First-principles data

paraelectric hexagonal YMO in P63/mmc by DFT (PBEsol) -> largest spin moment on one atom 3.653 μB; vs measured: YMnO3 (hexagonal ferroelectric, P63cm): ordered moment 3 μB (for Mn, neutron diffraction)
La2NiAlO6 in P4/mmm by DFT (PBEsol) (remark: doubtful) -> largest spin moment on one atom 0.279 μB
pyrochlore Lu2V2O7 in Fd-3m by DFT (r2SCAN) -> largest spin moment on one atom 1.020 μB; vs measured: ordered moment 0.97 μB (powder, for V, 5 K, SQUID saturation moment per V)
Ca3BiVO7 (calcium bismuth vanadium oxide) in I4mm by DFT (PBE) (remark: doubtful) -> largest spin moment on one atom 0.930 μB
RbKMnF4 (rubidium potassium manganese fluoride) in I4mm by PBEsol+U -> largest spin moment on one atom 4.683 μB
Li2CoMn3O8 in R3m, +0.5% biaxial strain in the (0001) plane by DFT (PBEsol) -> largest spin moment on one atom 2.389 μB, energy relative to the unstrained cell 0.457 meV/atom, mean in-plane stress, positive in tension 1.539 GPa
K3CoF5 (potassium cobalt fluoride) in I4/mcm by PBE+U -> largest spin moment on one atom 2.730 μB
Mn3FeNi3O8 (manganese iron nickel oxide) in C2/m by PBE+U -> largest spin moment on one atom 4.550 μB
lithium ferrophosphate in R-3 by DFT (PBE) (remark: not the ground state) -> largest spin moment on one atom 3.500 μB; vs measured: LiFePO4 (olivine, Pnma): ordered moment 3.8 μB (for Fe, neutron diffraction)
Eu5Si2Sb2 in Cmce by PBE+U -> largest spin moment on one atom 6.790 μB
intermetallic Ni3Cu4 in C2/m, +0.5% strain applied along the [010] axis by DFT (PBE) -> largest spin moment on one atom 0.172 μB
monoclinic MnSb2S4 in C2/m, +1.5% biaxial strain in the (001) plane, other dimensions held by r²SCAN+rVV10 -> largest spin moment on one atom 4.407 μB, energy relative to the unstrained cell 3.263 meV/atom, mean in-plane stress, positive in tension 1.482 GPa
rhombohedral lanthanum manganese oxide by RPBE -> largest spin moment on one atom 3.679 μB; vs measured: LaMnO3 (Pnma): ordered moment 3.87 μB (for Mn)
HfVTi2O8 in Cmm2, +1% biaxial strain in the (100) plane, other dimensions held by LAK -> largest spin moment on one atom 0.980 μB
Sr2CrTeO6 in P-1 by PBE+U -> largest spin moment on one atom 3.630 μB
CrNiAs6P2 in P-31c by DFT (PBE) -> largest spin moment on one atom 0.000 μB